## Mn2Fe(CN)6 [P-31m, no. 162], neutral Mn-site vacancy, in the manganese-rich limit
r²SCAN results
E_form: 4.45 eV

## LiNbO3-type LiUO3
r²SCAN results
total magnetic moment per atom: 0.00 μB/atom

## YCu3Ti4O12 [Im-3]
r²SCAN results
bulk modulus: 230 GPa

## PbZr2O6 [P21/c]
r²SCAN results
heat of formation: -2.79 eV atom⁻¹

## IrNb3Mo2Te8 [Cm, no. 8]
r2SCAN+rVV10 results
heat of formation: -0.29 eV atom⁻¹

## Ba4La(BO3)3Te [C2221, no. 20]
r2SCAN+rVV10 results
atomic volume: 17.1 Å³/atom

## CaZr8Mo4Sn3B20 [R-3m, no. 166]
r²SCAN results
atomic volume: 12.2 Å³/atom

## CuNbF8 [P2/c, no. 13]
r²SCAN results
atomic volume: 13.3 Å³/atom

## MnRuIrSn [F-43m, no. 216]
r²SCAN results
largest local moment: 3.92 μB
volume magnetization μ_0M: 0.00 T
magnitude of the spin polarisation P at the Fermi energy: 0.00 %
energetic preference for ferromagnetism over the lowest-lying alternative ordering: -17 meV per magnetic atom

## Mg2CdF6 [P42/mnm, no. 136]
r²SCAN results
total magnetic moment per atom: 0.00 μB/atom

## Co2Pd [I4/mmm, no. 139]
r²SCAN results
elastic shear modulus: 89 GPa
E-modulus: 230 GPa

## CaPtSi [P213], (110) surface, slab: large
the study of adsorption in BEEF-vdW (on RPBE's structures) results
BEEF-vdW ensemble standard deviation of the CO adsorption energy: 0.17 eV

## Zn2AsCl [I-42d], (101) surface
r2SCAN+rVV10 results
E_surf: 0.44 J/m^2

## Hf3N4 [Imma, no. 74]
r²SCAN results
atomic volume: 13.2 Å³/atom
measured: Hf3N4 (I-43d): volume 10.75 Å³/atom (diffraction)

## (10-11) Mg2PtCu3 surface [R-3m, no. 166]
r²SCAN results
workfunction: 3.59 eV

## LaCu2In [Fm-3m]
r²SCAN results
heat of formation: -0.29 eV atom⁻¹

## CuAu-ordered InGaSb2 [P-4m2]
r2SCAN+rVV10 results
heat of formation: -0.19 eV atom⁻¹

## Sc4NbGe3 [I4/mcm], (211) surface
LDA results
workfunction: 3.31 eV

## Cs2TiTeS2 [C2/m, no. 12]
r²SCAN results
total magnetic moment per atom: 0.00 μB/atom

## Mg2Zn7InSbTeO16 [C2221]
HSE results
atomic volume: 11.4 Å³/atom

## Ra3GaN3 [Pnma, no. 62]
r²SCAN results
atomic volume: 25.1 Å³/atom

## MgHgSeS [R3m]
r²SCAN results
heat of formation: -0.89 eV atom⁻¹

## Hf2GeTe2 [R-3m, no. 166]
r2SCAN+D4 results
heat of formation: -0.87 eV atom⁻¹

## LaRu [Cmcm, no. 63]
r²SCAN results
total magnetic moment per atom: 0.00 μB/atom

## Sn4V16O47Se [P1, no. 1]
r²SCAN results
atomic volume: 15.0 Å³/atom

## MgAs2O6 [P-31m, no. 162]
HSE results
total magnetic moment per atom: 0.00 μB/atom

## K3Mo4Tc2Sb3Se3 [Amm2, no. 38]
r2SCAN+rVV10 results
atomic volume: 28.6 Å³/atom

## Gd2MgZrO6 [P21/c, no. 14]
HSE results
remark: without LO-TO splitting
ω_max(Γ): 685 cm^-1

## Al2Ge5O13 [P-1, no. 2]
G₀W₀@r2SCAN results
offset of the lowest direct bandgap above the fundamental bandgap in one-shot GW before excitonic corrections: 0.00 eV

## Nb4N5 [I4/m], (001) surface, sites: 1
RPA, on RPBE's structures results
E_ads(H) from the RPA: 0.12 eV

## BiTaO5 [P-1]
r²SCAN results
crystallographic density D_x: 8.79 g/cm^3
energy relative to the most stable decomposition products: 175 meV/atom
crystal binding energy relative to isolated atoms: 5.40 eV atom⁻¹

## SrCa2Al2N4 [Pnna]
DD-r2SCANH with spin-orbit coupling results
calculated band-gap energy: 3.88 eV